{"compound": "Cd₂BiSbO₆", "space_group": "R3̄", "method": "PBEsol", "energy of formation [eV per atom]": -1.3}
{"compound": "Ga₃Al₂BP₆", "space_group": "P3m1", "method": "PET-OMat-S (machine-learned potential)", "lowest optical phonon at the zone centre (negative if imaginary) [cm⁻¹]": 53.78}
{"compound": "AgLaTiO4", "space_group": "P4/nmm", "method": "HSE06", "calculated band gap [eV]": 2.5}
{"compound": "SrCaS₂", "space_group": "P4/mmm", "method": "HSE06", "calculated band gap [eV]": 3.4}
{"compound": "TiPdAl", "space_group": "P-62m", "method": "optB86b-vdW", "energy of formation [eV per atom]": -0.6}
{"compound": "sodium tetrafluoroaurate(III)", "space_group": "I4/mcm", "method": "r²SCAN+D3(BJ)", "static permittivity": 5}
{"compound": "Ge₄Si", "space_group": "I4/mmm", "method": "HSE06", "energy of formation [eV per atom]": 0.5}
{"compound": "Ti₃Ta₂NbW₃Al₃", "space_group": "Imm2", "method": "PBEsol", "volume [Å³ per atom]": 16}
{"compound": "Sn2PbSi5", "space_group": "Cmm2", "method": "PET-OMAD-S (machine-learned potential)", "bulk modulus [GPa]": 61}
{"compound": "1T-hafnium(IV) sulfide", "system": "under uniaxial strain of +3% in the [11̄00] direction", "method": "GW (G0W0@HSE06)", "calculated band gap [eV]": 2.2, "lab value": "unstrained HfS2 (1T octahedral layered, P-3m1): band gap 1.96 eV"}
{"compound": "In₄NSbPAs", "space_group": "Cm", "system": "under uniaxial strain of +0.75% in the [010] direction", "method": "HISS+SOC", "energy relative to the unstrained cell [meV/atom]": 0.390, "uniaxial stress, positive in tension [GPa]": 0.745}
{"compound": "Ni₃Al₂Bi", "space_group": "P6̄m2", "method": "revTPSS", "remark": "doubtful: it includes the strain energy of another functional's geometry", "energy of formation [eV per atom]": -0.2}
{"compound": "GeBi₄STe₆", "space_group": "P3̄m1", "method": "optPBE-vdW", "mean electron mass [electron masses]": 0.22}
{"compound": "ScBiO₄", "space_group": "C2/c", "system": "in the unit cell of YBiO₄", "method": "r²SCAN", "mean distance to the nearest neighbour [Å]": 2.124, "mean distance from the Sc site to its 8 nearest neighbours [Å]": 2.385}
{"compound": "Fr₃At₂IBr₃Cl₃", "space_group": "Cm", "method": "r²SCAN", "highest zone-centre vibration of the computed cell [cm⁻¹]": 234.0, "energy of mixing from FrIBrCl and FrAtBrCl in the R3m structure [meV/atom]": 0.072}
{"compound": "TaWMo2C4", "space_group": "P3m1", "method": "PET-OMat-S (machine-learned potential)", "remark": "without LO-TO splitting", "top optical phonon [cm⁻¹]": 723}